Simulation summary

Q: What does r2SCAN give for VCu8 (I4/mmm) (uniaxially strained by +3% along [001]) (remark: not the ground state)?
A: The calculated energy gap is 0.00 eV.

Q: What does SevenNet-0 (machine-learned potential) give for Na3AuTe2 (I4_132)?
A: The enthalpy of formation is -0.78 eV/atom.

Task: estimate the PBEsol result for Li2LaNi (Cmcm) (on the lattice of Mg2LaNi).
Answer: electronic DOS in a window of about ±0.2 eV centered on the Fermi energy 0.838 states/eV per atom

Task: estimate the PBEsol result for MgHg3SeTe3 (R3m).
Answer: single-crystal elastic constant C44 11.73 GPa, ν_VRH 0.351, isotropic aggregate VP 2.943 km s⁻¹, transverse elastic wave velocity in the polycrystal 1.411 km s⁻¹ and ΘD (elastic) 148.0 K

Q: What does r2SCAN give for CsLuCdTe3 (Cmcm)?
A: The unit cell dimension a is 4.480 Å, the unit-cell parameter b is 17.13 Å, the unit-cell parameter c is 11.77 Å, the density is 5.907 g/cm3 and the avg. NN distance rNN is 3.033 Å.
As measured, it has a = 4.444, b = 16.841, c = 11.672 Å (293 K, diffraction, on the paper's own axes) and a density of 6.106 g/cm³ (orthorhombic, X-ray density).

Q: What does HSE06+D3(BJ) give for C10H2F4O2S (P-1) (at 4 GPa) (remark: without LO-TO splitting)?
A: The highest Γ-point phonon frequency is 3354 cm-1.

Q: What does r2SCAN give for Pb2Mg5S4Se3 (R3m)?
A: The CBM effective mass is 1.07 m_0.

Q: What does rev-vdW-DF2 give for SbOBr (P4/nmm)?
A: The directionally averaged hole effective mass (harmonic mean) is 0.766 m_0.

Task: estimate the SevenNet-0 (machine-learned potential) result for Fe5Co2Pd (I-4m2) (+1.5% (001) biaxial strain) (remark: doubtful: it relaxed to a cell whose proportions differ from the given one's by over 8%).
Answer: average volume per atom 12.0 Å^3/atom

Q: What does r2SCAN+D3(BJ) give for Hf3Ti2Se7Te3 (P3m1) (on the lattice of Hf3Zr2Se7Te3)?
A: The electronic DOS in a window of about ±0.4 eV centered on the Fermi energy is 0.321 states/eV per atom.

Task: estimate the r2SCAN result for RbTaO3 (Pm-3m) (on the lattice of KTaO3) (remark: doubtful).
Answer: directionally averaged hole effective mass (harmonic mean) 1.417 m_0

Q: What does HSE06 give for RhSnTe (P2_1/c) (under 0.5 GPa pressure)?
A: The maximum first-shell bond length around rhodium is 2.684 Å and the (V − V0)/V0 is -0.454 %.

Q: What does MS-B86bl give for Sc4ZrNi5 (P4/mmm) (+1.5% shear strain between [001] and [100])?
A: The calculated energy gap is 0.00 eV.

Q: What does r2SCAN-L give for Co2Pt5Ni3 (C2/m)?
A: The electronic DOS in a window of about ±0.2 eV centered on the Fermi energy is 1.056 states/eV per atom, the spin polarisation near the Fermi level is -58.65 % and the largest local spin magnetic moment μ_spin is 1.957 Bohr magnetons.

Task: estimate the r2SCAN result for Mg4La2PtLi (Amm2).
Answer: enthalpy of formation -0.38 eV/atom

Task: estimate the r2SCAN result for Nb2PtPd3 (Pmm2) (+1.5% biaxial strain in the (100) plane).
Answer: maximum first-shell bond length around platinum 2.878 Å and out-of-plane strain ε⊥ for the (100) orientation -1.294 %